Task: estimate the DFT-r2SCAN result for monoclinic Ti2ZrHfO8 (Cm, monoclinic) (-1.6% biaxial strain in the (001) plane).
Answer: volume 12.7 Å³/atom

Task: estimate the DFT-PBEsol result for vanadium aluminium carbide MAX phase (-2.4% biaxial strain in the (11-20) plane).
Answer: volume 11.3 Å³/atom

Task: estimate the DFT (LDA) result for tetragonal Au2PtSc3 (P4/mmm, tetragonal).
Answer: volume 17.8 Å³/atom

Task: estimate the SCAN+rVV10 result for trigonal K5CsSb2 (P3m1, trigonal).
Answer: volume 44.2 Å³/atom

Task: estimate the DFT-HSE06 result for trigonal AlErSi2 (P-3m1, trigonal).
Answer: volume 19.2 Å³/atom

Q: What does DFT-PBEsol give for rhombohedral Ta5C3P2 (R-3m, rhombohedral) (+1.5% uniaxial strain along [0001])?
A: The volume is 12.7 Å³/atom.

Task: estimate the AM05 result for hexagonal LuKO2 (P6_3/mmc, hexagonal).
Answer: volume 15.1 Å³/atom

Task: estimate the DFT-r2SCAN result for hexagonal Co3Mo3Nb (P-6m2, hexagonal) (-2.25% uniaxial strain along [11-20]).
Answer: volume 13.3 Å³/atom

Task: estimate the LDA+U result for c-titanium disulphide (+2% biaxial strain in the (110) plane).
Answer: volume 19.2 Å³/atom
In the lab, unstrained TiS2 (C2/m) shows a volume of 39.12 Å³/atom (diffraction).

Task: estimate the DFT-PBEsol result for hexagonal Al3Cu2IrZr3 (P-62m, hexagonal) (at 12 GPa).
Answer: volume 15.4 Å³/atom

Q: What does MACE-MPA-0 (machine-learned potential) give for trigonal PtFeF6 (P-31c, trigonal)?
A: The volume is 13.3 Å³/atom.

Task: estimate the EAM (force field) result for orthorhombic PdMo (Pmma, orthorhombic) (+4.5% biaxial strain in the (100) plane).
Answer: volume 17.2 Å³/atom

Task: estimate the r2SCAN+D3(BJ) result for orthorhombic WMoNb2S8 (Pmm2, orthorhombic).
Answer: volume 18.7 Å³/atom

Task: estimate the HSE06+D3(BJ) result for orthorhombic C3H5Br5NNb (Pna2_1, orthorhombic).
Answer: volume 19.1 Å³/atom

Task: estimate the MS-B86bl result for hexagonal BaHSeI (P6_3mc, hexagonal).
Answer: volume 38.3 Å³/atom

Q: What does PET-OMat-S (machine-learned potential) give for WIrCo2 (Cmcm) (-0.8% biaxial strain in the (010) plane)?
A: The volume is 12.6 Å³/atom.

Task: estimate the PET-MAD-S 1.6 (machine-learned potential) result for tetragonal Sn4LiNaCl10 (I422, tetragonal).
Answer: volume 26.3 Å³/atom

Task: estimate the PET-OMat-S (machine-learned potential) result for hexagonal Zn3Pt2Sr (P6/mmm, hexagonal).
Answer: volume 18.9 Å³/atom

Q: What does DFT-r2SCAN give for orthorhombic Fe6NiGe6 (Immm, orthorhombic)?
A: The volume is 13.5 Å³/atom.

Q: What does HSE06+D3 give for Hf2Pt2S3Se5 (P3m1)?
A: The volume is 22.6 Å³/atom.

Q: What does DFT-r2SCAN give for orthorhombic Ti2OF5 (Imm2, orthorhombic)?
A: The volume is 14.5 Å³/atom.

Task: estimate the r2SCAN+D3(BJ) result for rhombohedral C4Cl3CoO4Si (R3, rhombohedral).
Answer: volume 18.8 Å³/atom

Task: estimate the r2SCAN+D3(BJ) result for POI3 (Pmn21) (+1.5% uniaxial strain along [001]).
Answer: volume 38.1 Å³/atom

Q: What does optB88-vdW give for monoclinic C20H28Br2O4 (P2_1/c, monoclinic)?
A: The volume is 9.5 Å³/atom.
In the lab, it shows a volume of 9.72 Å³/atom (100 K, diffraction).

Q: What does DFT (LDA) give for tetragonal ZnMgCaSi2 (I-4m2, tetragonal)?
A: The volume is 18.5 Å³/atom.

Task: estimate the SevenNet-0+D3(BJ) (machine-learned potential) result for monoclinic sulfur(VI) oxide (SO3) (P2_1/c, monoclinic) (-2% uniaxial strain along [001]).
Answer: volume 13.3 Å³/atom
When unstrained SO3 (P21/c) is measured, the volume is 13.78 Å³/atom (diffraction).

Q: What does BEEF-vdW give for tetragonal GdSH (P4/nmm, tetragonal) (at 2 GPa)?
A: The volume is 15.8 Å³/atom.

Task: estimate the r2SCAN+D3(BJ) result for tellurite (tellurium(IV) oxide) (-1.5% biaxial strain in the (001) plane).
Answer: volume 15.0 Å³/atom
Measurements on unstrained TeO2 (Pbca) find a volume of 15.36 Å³/atom (diffraction).

Task: estimate the DFT-r2SCAN result for ZrNiSi (P-62m).
Answer: volume 14.9 Å³/atom

Task: estimate the PET-OMat-S (machine-learned potential) result for VPdAu (Pmmm) (+2% uniaxial strain along [001]).
Answer: volume 15.4 Å³/atom

Q: What does DFT-PBEsol give for Zn3S2Se (P63mc) (at 6 GPa)?
A: The volume is 18.9 Å³/atom.

Task: estimate the DFT-PBEsol result for NpCu4Al8 (I4/mmm) (+3% biaxial strain in the (001) plane).
Answer: volume 15.5 Å³/atom